We ran optPBE-vdW on CrCuO2 (space group Cmcm, orthorhombic) and found that its largest local magnetic moment (spin contribution) is 2.734 Bohr magnetons. When CrCuO2 (R-3m) is measured, the ordered moment is 2.8 μB (single crystal, for Cr, 5 K, neutron diffraction).
We ran DFT-r2SCAN on Ni2BaGe2O7 (space group I4/mmm, tetragonal) (remark: not the ground state) and found that its largest local magnetic moment (spin contribution) is 1.675 Bohr magnetons.
When CoPt3O6 (space group Cmmm) (at 8 GPa) is calculated with MS1 (remark: not the ground state), the largest local magnetic moment (spin contribution) is 2.701 Bohr magnetons.
We ran vdW-DF-C09 on LiRuF6 (space group P312) (+3% biaxial strain in the (11-20) plane, other dimensions held) and found that its largest local magnetic moment (spin contribution) is 1.967 Bohr magnetons, its strain energy E_s is 5.062 meV per atom and its average in-plane normal stress (+ tensile, − compressive) is 2.081 GPa.
We ran LAK on rhombohedral FeBiO3 (space group R3c, rhombohedral) ((0001) plane strained biaxially by -2%) and found that its largest local magnetic moment (spin contribution) is 4.011 Bohr magnetons. Experimentally, unstrained FeBiO3 (R3c) has an ordered moment of 3.8 μB (for Fe, approximate).
We ran TASK on In2MnS2Se2 (space group P1, triclinic) and found that its largest local magnetic moment (spin contribution) is 4.456 Bohr magnetons.
We ran sX-LDA on WFeF6 (space group Fm-3m, cubic) and found that its largest local magnetic moment (spin contribution) is 4.572 Bohr magnetons.
When Ni2GeO4 (space group Fd-3m, cubic) is calculated with mBEEF, the largest local magnetic moment (spin contribution) is 1.667 Bohr magnetons. In experiments on Ni2GeO4 (Fd-3m), the ordered moment is 2.2 μB (spinel, for Ni, neutron diffraction).
We ran WC on BaV2F6 (space group P-31m) (remark: not the ground state) and found that its largest local magnetic moment (spin contribution) is 2.566 Bohr magnetons.
When MoLiRb2F6 (space group Fm-3m, cubic) is calculated with r²SCAN+D3(BJ), the largest local magnetic moment (spin contribution) is 1.967 Bohr magnetons.
When BeMn4Se2Te3 (space group Cm) (on the lattice of BeCd4Se2Te3) is calculated with r²SCAN+rVV10, the largest local magnetic moment (spin contribution) is 4.620 Bohr magnetons.
When AuTiCl6 (space group P-1, triclinic) is calculated with DFT-r2SCAN, the largest local magnetic moment (spin contribution) is 0.395 Bohr magnetons.
We ran DFT-r2SCAN on TiV4O8 (space group C2/m, monoclinic) (keeping the Al4TiO8 lattice) and found that its largest local magnetic moment (spin contribution) is 1.659 Bohr magnetons.
We ran sX-LDA on ScGd3C (space group Pm-3m, cubic) (keeping the Gd3ScO lattice) and found that its largest local magnetic moment (spin contribution) is 7.219 Bohr magnetons.
We ran r²SCAN+D3(BJ) on VCa2O3 (space group Immm, orthorhombic) (-1.6% [010] uniaxial strain) and found that its largest local magnetic moment (spin contribution) is 2.316 Bohr magnetons, its strain energy E_s is 2.948 meV per atom and its applied uniaxial stress (σ > 0 for tension) is -5.030 GPa.
We ran HISS on MnHfBr6 (space group R-3) and found that its largest local magnetic moment (spin contribution) is 4.713 Bohr magnetons.
When CuSn2O2Cl2 (space group C2/m, monoclinic) is calculated with DFT-HSE06, the largest local magnetic moment (spin contribution) is 0.731 Bohr magnetons.
When Gd2Si2O7 (space group C2/m, monoclinic) (pressure: 20 GPa) is calculated with DFT-HSE06, the largest local magnetic moment (spin contribution) is 6.906 Bohr magnetons.
When defect chalcopyrite Ga2MnSe4 ((001) plane strained biaxially by -2.4%) is calculated with DFT-PBEsol, the largest local magnetic moment (spin contribution) is 4.153 Bohr magnetons, the strain energy E_s is 4.180 meV per atom and the average in-plane normal stress (+ tensile, − compressive) is -1.204 GPa. Experiment gives unstrained Ga2MnSe4 (I-4) an ordered moment of 4.8 μB (for Mn, neutron powder diffraction at 4.2 and 3 K).
We ran DFT-PBEsol on KErS2 (space group R-3m) (remark: not the ground state) and found that its largest local magnetic moment (spin contribution) is 2.785 Bohr magnetons.
We ran MVS on CeNaS2 (space group R-3m, rhombohedral) and found that its largest local magnetic moment (spin contribution) is 1.072 Bohr magnetons.
We ran HISS on FeAsO4 (space group I4_1md, tetragonal) (remark: doubtful: the run may have ended in a false, metastable or unconverged electronic or spin state) and found that its largest local magnetic moment (spin contribution) is 0.916 Bohr magnetons. Experimentally, FeAsO4 (P21/c) has an ordered moment of 4.01 μB (for Fe, 4.2 K, time-of-flight neutron powder diffraction).
When H4NiO2Br2 (space group C2/m, monoclinic) is calculated with PBEsol+U, the largest local magnetic moment (spin contribution) is 1.736 Bohr magnetons.
We ran DFT-HSE06 on AgErTe2 (space group R-3m) and found that its largest local magnetic moment (spin contribution) is 3.011 Bohr magnetons.